Computed values

1. 3C-SiC, vanadium substitutional on Si, 1 in every 27 substituted: DFT (r2SCAN) length of lattice vector a 4.366 Å, doped-site bond distance d_avg, averaged over the 4 nearest neighbours 1.961 Å, lattice volume change on a per-atom basis 0.664 %
2. MgCdZnSe3 (space group P3m1, No. 156): DFT (r2SCAN) length of lattice vector a 4.176 Å, c 20.58 Å
3. hexagonal Ni3Sn, Ga substitutional on Sn (Ga_Sn), 1 in every 6 substituted: DFT (r2SCAN) length of lattice vector a 5.212 Å, c 4.181 Å, doped-site bond distance d_avg, averaged over the 12 nearest neighbours 2.564 Å, lattice volume change on a per-atom basis -1.901 %
4. Rb2AgLiTe2 (space group P-4m2, No. 115): DFT (PBEsol) length of lattice vector a 4.848 Å, c 8.010 Å, crystallographic density Dx 4.772 g/cm^3, mean NN distance 3.120 Å, mean nearest-neighbour (NN) distance of silver for a coordination number of 4 2.876 Å
5. GdNbO4 (space group C2/c), Cd substituting for Nb, 1 in 4: DFT (PBEsol) length of lattice vector a 7.235 Å, b 11.11 Å, c 5.233 Å, doped-site bond distance d_avg, averaged over the 4 nearest neighbours 2.170 Å, lattice volume change on a per-atom basis 1.815 %
6. MgZn7O8 (space group R3m), Co substituting for Zn (site 4 of 7), 1 in 21: DFT (r2SCAN) length of lattice vector a 3.221 Å, c 63.02 Å, doped-site bond distance d_avg, averaged over the 4 nearest neighbours 1.975 Å, lattice volume change on a per-atom basis -0.013 %
7. BaZn2Bi2 (space group P-3m1, No. 164): DFT (r2SCAN) length of lattice vector a 4.709 Å, c 8.115 Å, crystallographic density Dx 7.311 g/cm^3, mean NN distance 2.956 Å, shortest interatomic contact 2.809 Å
8. InGaTe3 (space group P21/c, No. 14): DFT (r2SCAN) length of lattice vector a 7.514 Å, b 8.212 Å, c 13.45 Å
9. InGa2N2As (space group Imm2, No. 44): DFT (r2SCAN) length of lattice vector a 3.490 Å, b 3.629 Å, c 15.12 Å, crystallographic density Dx 6.193 g/cm^3, mean NN distance 2.103 Å, shortest interatomic contact 2.001 Å
10. Pd12Ag3Ga (space group P4/mmm), Pt substituting for Ag (site 1 of 2), 1 in 6: DFT (r2SCAN) length of lattice vector a 3.959 Å, c 15.55 Å, doped-site bond distance d_avg, averaged over the 12 nearest neighbours 2.779 Å, lattice volume change on a per-atom basis -0.396 %
11. ScInW2O8 (space group P-3m1, No. 164), Mo substitutional on W (Mo_W), doped with 25% molybdenum: hybrid DFT (HSE06) length of lattice vector a 5.836 Å, c 7.566 Å, doped-site bond distance d_avg, averaged over the 4 nearest neighbours 1.755 Å, lattice volume change on a per-atom basis -0.291 %
12. MgGeO3 ilmenite, Er substitutional on Mg (Er_Mg), 1 in every 8 substituted: DFT (PBEsol) length of lattice vector a 5.022 Å, c 13.94 Å, doped-site bond distance d_avg, averaged over the 6 nearest neighbours 2.258 Å, lattice volume change on a per-atom basis 3.674 %
13. IrPd2Te6 (space group P-31m): DFT (r2SCAN) length of lattice vector a 6.997 Å, c 5.326 Å, crystallographic density Dx 8.610 g/cm^3, mean NN distance 2.671 Å, shortest interatomic contact 2.657 Å
14. A15 Nb3Sn (space group Pm-3n, No. 223): DFT (r2SCAN) length of lattice vector a 5.302 Å; vs expt.: a = 5.29 Å (X-ray diffraction)
15. SnGe15 (space group P-42m), In substituting for Ge (site 1 of 6), 6.67% In: DFT (r2SCAN) length of lattice vector a 5.753 Å, c 11.73 Å, doped-site bond distance d_avg, averaged over the 4 nearest neighbours 2.637 Å, lattice volume change on a per-atom basis 2.930 %
16. CaPdCuZn (space group R3m, No. 160), La substitutional on Ca (La_Ca), 1 in every 8 substituted: DFT (r2SCAN) length of lattice vector a 4.298 Å, c 14.64 Å, doped-site bond distance d_avg, averaged over the 14 nearest neighbours 3.278 Å, lattice volume change on a per-atom basis 0.204 %
17. MnFePdNi (space group Cm, No. 8): DFT (PBEsol) length of lattice vector a 4.472 Å, b 2.565 Å, c 8.326 Å
18. CoCu2Al3 (space group P3m1, No. 156): DFT (r2SCAN) length of lattice vector a 2.720 Å, c 12.20 Å, crystallographic density Dx 5.672 g/cm^3, mean NN distance 2.499 Å, shortest interatomic contact 2.449 Å
19. wolframite-type ScTaO4: hybrid DFT (HSE06) length of lattice vector a 4.801 Å, b 5.686 Å, c 5.109 Å, cell angle beta (conventional cell) 91.44 degrees
20. W2B3 (space group Imm2, No. 44): DFT (r2SCAN) length of lattice vector a 3.037 Å, b 3.084 Å, c 10.38 Å, crystallographic density Dx 13.67 g/cm^3, mean NN distance 1.986 Å, mean nearest-neighbour distance of B 1.781 Å
21. Sr2Pd3AsP2 (space group Immm, No. 71): DFT (r2SCAN) length of lattice vector a 4.238 Å, b 4.289 Å, c 34.80 Å
22. Al6P3As2Sb (space group Pm): DFT (r2SCAN) length of lattice vector a 5.649 Å, b 3.998 Å, c 12.00 Å
23. Sr6Pt2Au (space group P-31m, No. 162): DFT (r2SCAN) length of lattice vector a 7.522 Å, c 7.140 Å, crystallographic density Dx 5.281 g/cm^3, mean NN distance 3.025 Å, shortest interatomic contact 3.006 Å
24. Ga3PSb2 (space group P3m1, No. 156): DFT (PBEsol) length of lattice vector a 4.168 Å, c 10.23 Å, crystallographic density Dx 5.219 g/cm^3, mean NN distance 2.497 Å, shortest interatomic contact 2.354 Å
25. ZnIn3AsTe4 (space group P1, No. 1), Cd substitutional on Zn (Cd_Zn), 1 in every 4 substituted: DFT (r2SCAN) length of lattice vector a 6.222 Å, b 7.604 Å, c 7.618 Å, doped-site bond distance d_avg, averaged over the 4 nearest neighbours 2.787 Å, lattice volume change on a per-atom basis 1.056 %
26. SnSi3 (space group P3m1, No. 156): DFT (r2SCAN) length of lattice vector a 4.029 Å, c 13.38 Å
27. CrWCN (space group P3m1), P substituting for N, 1 in 9: DFT (r2SCAN) length of lattice vector a 2.844 Å, c 5.434 Å, doped-site bond distance d_avg, averaged over the 6 nearest neighbours 2.265 Å, lattice volume change on a per-atom basis 2.580 %
28. Pt2Ni3CuAl6 (space group Amm2), Au substituting for Pt (next to 8 Al, 1 Cu, 1 Ni and 4 Pt), 1 in 4: DFT (PBEsol) length of lattice vector a 2.930 Å, b 5.909 Å, c 17.90 Å, doped-site bond distance d_avg, averaged over the 14 nearest neighbours 2.815 Å, lattice volume change on a per-atom basis 0.935 %
29. RuCu3Al4 (space group P4/mmm), In substituting for Al, 1 in 16: DFT (r2SCAN) length of lattice vector a 4.190 Å, c 6.021 Å, doped-site bond distance d_avg, averaged over the 8 nearest neighbours 2.672 Å, lattice volume change on a per-atom basis 1.849 %
30. CsLiFeS2 (space group Cmme, No. 67), As substitutional on S (As_S), 1 in every 12 substituted: DFT (r2SCAN) length of lattice vector a 5.632 Å, b 14.23 Å, c 5.881 Å, doped-site bond distance d_avg, averaged over the 4 nearest neighbours 2.496 Å, lattice volume change on a per-atom basis 0.872 %
31. SnSi3C2Ge2 (space group Pm, No. 6): DFT (r2SCAN) length of lattice vector a 6.279 Å, b 3.604 Å, c 12.00 Å
32. KGa3 (space group F222): DFT (r2SCAN) length of lattice vector a 8.791 Å, b 8.842 Å, c 14.72 Å